[r²SCAN+rVV10] TiMnInC (titanium manganese indium carbide) (space group #186): formation energy = -0.45 eV per atom
[r²SCAN+D3(BJ)] C4H7I2NS2 (space group #9) (remark: without LO-TO splitting): highest zone-center phonon = 3166 cm⁻¹
[MACE-MPA-0 (machine-learned potential)] In-Pt-Pd compound InPt5Pd2 (space group #139): formation energy = -0.19 eV per atom
[r²SCAN] B20 CrSi, (111) plane strained biaxially by +3%: volume = 12.3 Å³ per atom; vs expt.: unstrained CrSi (P213): volume = 12.33 Å³/atom (diffraction)
[GGA-PBEsol] Ru-Co-Ni-Zn compound Ru2Co11NiZn2 (space group #139): magnetic moment = 0.75 μB per atom
[MACE-MPA-0 (machine-learned potential)] Nb-Ru-Ti-Al compound Nb3Ru6Ti2Al (space group #71): formation energy = -0.53 eV per atom
[r²SCAN] SrGe2I6 (space group #12), (001) plane strained biaxially by -1%: electron effective mass = 0.47 electron masses
[mBEEF] Zr3IrCoNiAl3 (space group #189): volume = 16.0 Å³ per atom